First-principles data

With DFT (r2SCAN), we obtain for monoclinic AlGaNSb (Cc) a unit cell dimension a of 7.501 angstrom, a lattice parameter b of 7.494 angstrom and a c lattice constant of 6.283 angstrom.
Calculations on the (0001) face of rhombohedral Al2Zn2Pd3 (R-3m) (13.6 Å thick) with mTASK yield a density of states within about 0.2 eV of the Fermi energy of 0.288 states/eV per atom.
With DFT (PBEsol), we obtain for a neutral Al vacancy in TiAlV2C4 (P-1) (32-atom cell) a density of states within about 0.4 eV of the Fermi energy of 0.318 states/eV per atom.
With DFT (r2SCAN), we obtain for the (11-20) face of rhombohedral Ge6SiC (R3m) (5.7 Å thick) an average nearest-neighbour interatomic distance of 2.237 angstrom, a slab thickness between the outermost nuclei of 4.853 angstrom and a shortest nearest-neighbor distance of 1.550 angstrom.
With r2SCAN+rVV10, we obtain for monoclinic AuNiY (P2_1/c) a formation energy from the elements of -0.62 eV per atom.
With optB88-vdW, we obtain for a two-dimensional crystal of rhombohedral MoSSe (R3m) (thickness of 2 layers) (remark: doubtful) an electron affinity (EA) of 3.98 eV.
With DSH, we obtain for S substituting for O (2-fold site) in MgMoO4 (C2/c) (1 in 24) a calculated largest energy gap near the Fermi level of 4.580 eV and a calculated energy separation between the highest filled and lowest empty states of 4.580 eV. In the lab, MgMoO4 (C2/m) shows an optical gap of 4.97 eV (the energy at which the edge's Urbach tails converge, from 100 to 500 K, by optical absorption, on a single crystal).
Calculations on cubic BiAuPd2 (Fm-3m) with DFT (PBEsol) yield a density of states within about 0.4 eV of the Fermi energy of 0.370 states/eV per atom.
Calculations on tetragonal Al3ZnPt4 (I4/mmm) with sX-LDA yield a density of states within about 0.2 eV of the Fermi energy of 0.374 states/eV per atom.
Calculations on Zr2TaRh (P4/mmm) with hybrid DFT (HSE06) yield a density of states within about 0.4 eV of the Fermi energy of 0.664 states/eV per atom.
With DFT (r2SCAN), we obtain for a lead substitutional on vanadium (Pb(V)) (site 2 of 2) in rhombohedral V3Nb2Ta2C7 (R-3m) (with 11.1% lead) a unit cell dimension a of 3.113 angstrom, a c lattice constant of 52.92 angstrom, an average of the 6 shortest interatomic distances from the doping site of 2.305 angstrom and a relative variation of the volume per atom of 3.162 %.
With DFT (PBEsol), we obtain for the (001) face of monoclinic Zn6Cu2Mn (C2/m) (11.3 Å thick) (remark: not the ground state; doubtful) a spin polarisation of the electronic states near the Fermi level of -26.58 %.
With rMS-RPBEl, we obtain for a bromine substitutional on phosphorus (Br(P)) in tetragonal tantalum phosphide (I4_1md) (1 out of 18) (remark: doubtful: it includes the strain energy of another functional's geometry) a ΔE_sub of 3.50 eV.
With WC, we obtain for the (001) surface of Ir2Ni (I4/mmm) (21.6 Å film) (remark: doubtful: it includes the strain energy of another functional's geometry) a surface energy per unit area of 3.35 J m-2.
With DFT (r2SCAN), we obtain for the (110) face of cubic RuNaRb2F6 (Fm-3m) (6.0 Å thick) (remark: doubtful: the reference from which the result counts may be unsound) a surface energy per unit area of 0.40 J m-2.
Calculations on a (001)-oriented slab of PdV (roughly 12 Å in thickness, outermost Pd sites occupied by Ag) with hybrid DFT (HSE06) (remark: doubtful) yield a density of states within about 0.2 eV of the Fermi energy of 0.541 states/eV per atom.
Calculations on Pd substituting for Ni in NiZnAs (F-43m) (1 in 8) with DFT (LDA) (remark: doubtful: it includes the strain energy of another functional's geometry) yield a ΔE_sub of 0.00 eV.
With HISS, we obtain for monoclinic Cu3Ni2Y2 (C2/m) a calculated band gap Eg of 0.00 eV.
Calculations on Pb substituting for Ga (site 2 of 3) in In3Ga3S2Te4 (Cm) (1 in 9) with rVV10 yield a ΔE_sub of 0.63 eV.
Calculations on the (110) face of B2 AlY (12.6 Å thick) with r2SCAN+rVV10 yield a density of states within about 0.2 eV of the Fermi energy of 0.471 states/eV per atom.
With DFT (PBEsol), we obtain for tetragonal Al2TeSe4 (I4/m) (remark: doubtful) a me* of 0.25 m₀.
With r2SCAN+SOC, we obtain for the (001) face of tetragonal Ti4HfN4 (I4/m) (4.2 Å thick) a vacuum work function of 2.67 eV.
Calculations on Y6PdCu5 (Cmmm) with PET-OMAD-S (machine-learned potential) yield a formation energy from the elements of -0.34 eV per atom.
With DFT (r2SCAN), we obtain for a neutral Au vacancy in Sr2PtAuN (P4/mmm) (30-atom cell) a density of states within about 0.4 eV of the Fermi energy of 0.431 states/eV per atom.